Computed values

* HfSnSe4 in P-3m1, #164, 2 + 2 superlattice: r²SCAN+D3(BJ) (remark: doubtful) κL along the c axis at 300 K 0.816 W m⁻¹ K⁻¹
* BaGaAlS4 in P4/nbm: rMS-RPBEl volume 27.2 A^3/atom
* cubic TiS2 in Fd-3m: DFT (r2SCAN) volume 19.7 A^3/atom [lab value: TiS2 (C2/m): volume 39.12 Å³/atom (diffraction)]
* La2PtZnSi2 in P-6m2: AM05 (remark: doubtful: it includes the strain energy of another functional's geometry) heat of formation -0.88 eV per atom
* In3Ga2AsBi4 in Imm2, #44: DFT (PBEsol) near-Fermi-level density of states (DOS, window half-width ≈ 0.2 eV) 0.115 states/eV per atom, GH 16.63 GPa, E_Hill 43.97 GPa, VRH Poisson's ratio 0.322, aggregate compressional wave velocity VP 3.021 km s⁻¹, S-wave velocity of the polycrystalline material 1.548 km s⁻¹
* LaPdZnSi2 in I-4m2, on the lattice of LaPdZnGe2: DFT (r2SCAN) near-Fermi-level density of states (DOS, window half-width ≈ 0.2 eV) 0.246 states/eV per atom
* ordered Sn0.5Ge0.5 in P-6m2, #187, +1.5% uniaxial strain along [0001], other dimensions held: PET-OMat-S (machine-learned potential) strain energy 2.102 meV/atom, uniaxial stress (tension positive) 1.452 GPa
* 6H-PbI2 in P3m1: r²SCAN+rVV10 calculated bandgap 2.59 eV [lab value: PbI2 (P-3m1): band gap 2.4 eV]
* Ti3Ag2Ga in P4/mmm, #123: PET-OMAD-S (machine-learned potential) stiffness matrix element C44 71.01 GPa, VRH Poisson's ratio 0.343, aggregate compressional wave velocity VP 4.802 km s⁻¹, S-wave velocity of the polycrystalline material 2.350 km s⁻¹, Debye characteristic temperature from elastic data 312.9 K
* YMnIrGe2 in F222, #22: PET-OMat-S (machine-learned potential) volume 17.6 A^3/atom
* YScAu2Ga2 in P-3m1, #164, on the lattice of YScCu2Ga2: DFT (r2SCAN) product of resistivity and electron mean free path along the c direction 17.17 10⁻¹⁶ Ω m²
* Ba4Zn2Sb3P in Cm, #8: PBEsol0 calculated bandgap 1.51 eV
* CdSn2As2 in R-3m, +4.5% shear strain between [11-20] and [1-100]: DFT (r2SCAN) average distance from each atom to its closest neighbor 2.774 Å, shortest Sn–X distance (X in the first shell) 2.754 Å, longest Sn–X distance (X = first-shell neighbor) 2.766 Å
* alpha-quartz silica in P3221, #154: hybrid DFT (HSE06) (remark: doubtful: it includes the strain energy of another functional's geometry) heat of formation -2.92 eV per atom [lab value: formation enthalpy -910.7 kJ/mol (alpha quartz, single crystal, 298.15 K)]
* TiIrRhCd in F-43m: HSE12 lowest optical phonon frequency at Γ (imaginary shown as negative) 175.2 cm-1
* Hg3Se2Cl2 in I213, #199, on the lattice of Hg3Te2Cl2: hybrid DFT (HSE06) average distance from each atom to its closest neighbor 2.692 Å, mean distance between the selenium site and the 3 closest atoms 2.533 Å